DFT results

## MoSTe, 2D sheet
rSCAN results
theoretical Eg (direct): 1.388 eV

## lithium bromide (LiBr), 2D sheet, isotropic in-plane strain of +3.2%
HSE06@PBE results
theoretical Eg (direct): 6.356 eV

## t-hafnia
WC results
theoretical Eg (direct): 4.667 eV
measured: HfO2 (phase not stated): smallest direct gap = 5.9 eV

## FePI [Pmn21]
GW (G0W0@PBE) results
theoretical Eg (direct): 0.832 eV

## ScGe₂SbS₅, 2D sheet
DFT-HSE06 results
theoretical Eg (direct): 1.193 eV

## aluminium tantalate (AlTaO₄) [P4̄m2, #115]
DFT-HSE06 results
theoretical Eg (direct): 4.528 eV

## Ga5AlN6 [R3]
DFT (LDA) results
theoretical Eg (direct): 2.280 eV

## SnSi₂O₆ [C2, #5]
HSE06@PBE results
theoretical Eg (direct): 5.581 eV

## trimanganese tetraoxide (Mn₃O₄) [Fdd2, #43], -2.4% uniaxial deformation along [001]
DFT-PBEsol results
theoretical Eg (direct): 0.726 eV

## hexagonal cadmium sulphide, +1% isotropic strain within the (0001) plane
GLLB-SC results
theoretical Eg (direct): 2.463 eV
measured: unstrained CdS (P63mc): band gap = 2.5 eV

## InAlN2 [P3m1], at 5 GPa
DFT-PBEsol results
theoretical Eg (direct): 1.009 eV
measured: Al0.5In0.5N (alloy, wurtzite, P63mc): optical gap = 2.56 eV (film, sputtered on sapphire, degenerate n-type 10^20-10^21 cm-3, Burstein-Moss shifted)

## Ge2SSe [Pmn21], -1.5% biaxial strain in the (010) plane
PBE0@PBE results
theoretical Eg (direct): 2.125 eV
measured: unstrained Ge2SSe (alloy, Pnma): smallest direct gap = 1.38 eV (polarised absorption and photoreflectance)